Computed values

monoclinic KCr3S5 (C2/m) | r2SCAN meta-GGA | E_f: -1.18 eV/atom
Ga8BiSb7 (F-43m) | r2SCAN+rVV10 | E_f: -0.18 eV/atom
orthorhombic Dy3Fe2Si3 (Cmcm) | r2SCAN meta-GGA | E_f: -0.65 eV/atom
tetragonal beta-bismuth(III) oxide | r2SCAN meta-GGA | E_f: -1.27 eV/atom; vs lab value: Bi2O3 (P21/c): formation enthalpy = -573.9 kJ/mol
hexagonal Ti2Fe3Si (P63/mmc) | r2SCAN meta-GGA | E_f: -0.49 eV/atom; vs lab value: Ti2Fe3Si (alloy, P63/mmc): formation enthalpy = -335.4 kJ/mol (isoperibolic calorimetry)
orthorhombic HfWO4 (Cmmm) | r2SCAN meta-GGA | E_f: -2.78 eV/atom
triclinic K2GeSe3 (P-1) | r2SCAN meta-GGA | E_f: -1.02 eV/atom
quaternary Heusler MnFeCoGe | r2SCAN meta-GGA | E_f: -0.08 eV/atom
hexagonal HgTi3N2 (P63/mmc) | r2SCAN meta-GGA | E_f: -1.40 eV/atom
orthorhombic MgBeTe2 (Pna21) | r2SCAN meta-GGA | E_f: -0.73 eV/atom
orthorhombic Ca4NiZn3 (Pmm2) | r2SCAN meta-GGA | E_f: -0.21 eV/atom
monoclinic Ba2SrZn2P4 (C2/m) | LAK | E_f: -0.99 eV/atom
CaHBr (P4/nmm) | r2SCAN+rVV10 | E_f: -1.55 eV/atom
monoclinic CuSi2P3 (Cc) | r2SCAN meta-GGA | E_f: -0.28 eV/atom
rhombohedral K3Au3Sb2 (R-3m) | r2SCAN+rVV10 | E_f: -0.51 eV/atom
ilmenite silver antimonate | r2SCAN meta-GGA | E_f: -1.13 eV/atom